Computed values

Ir2CuGa (space group Fm-3m, cubic) by RPA@r2SCAN -> E_form -0.16 eV atom⁻¹
Mg2Cd2HgSeTe4 (space group Cm, monoclinic), -1% biaxial strain in the (010) plane by HSE06 -> atomic volume 33.0 Å^3/atom
IrRhZnGa (space group F-43m, cubic) by MACE-MPA-0 (machine-learned potential) -> E_form -0.48 eV atom⁻¹
Zn3CdTe4 (space group Amm2) by PBEsol -> calculated VBM–CBM gap 1.04 eV
Ga2Al2N3As (space group Cm, monoclinic) by HSE06 -> calculated VBM–CBM gap 0.00 eV
AuAgTe4 (space group P2/c) by PBEsol -> atomic volume 26.9 Å^3/atom [experiment: volume = 27.81 Å³/atom (diffraction)]
nickel carbodiimide (NiCN2) (space group R-3m, rhombohedral), -3% biaxial strain in the (0001) plane by GAM -> calculated VBM–CBM gap 0.41 eV
Y3NiGa3Si2 (space group P-62m, hexagonal) by SevenNet-0 (machine-learned potential) -> softest optical mode frequency at q = 0 (negative if unstable) 78.78 1/cm
InGa5B2As8 (space group R3m) by MACE-MPA-0 (machine-learned potential) -> C44 27.08 GPa, Poisson's ratio νH in the Hill approximation 0.301, theoretical Vickers hardness (Hv, empirical model) 4.715 GPa, polycrystalline longitudinal elastic wave velocity vl 4.641 km s⁻¹, isotropic aggregate VS 2.474 km s⁻¹, Debye temperature from elastic constants 293.4 K
MgNi2Al (space group P6_3/mmc, hexagonal) by r²SCAN -> 300 K lattice-scattering resistivity in the basal plane 9.566 μΩ-cm, phonon-limited resistivity along the c axis at 300 K 12.85 μΩ-cm, λe-ph 0.318, electronic mean free path ℓ at 300 K 9.674 nm
Sc4TiVCo6 (space group C2/m, monoclinic) by r²SCAN (remark: doubtful) -> atomic volume 14.5 Å^3/atom
CaPdF5 (space group C2/c, monoclinic) by PBEsol (remark: without LO-TO splitting) -> ω_max(Γ) 592 1/cm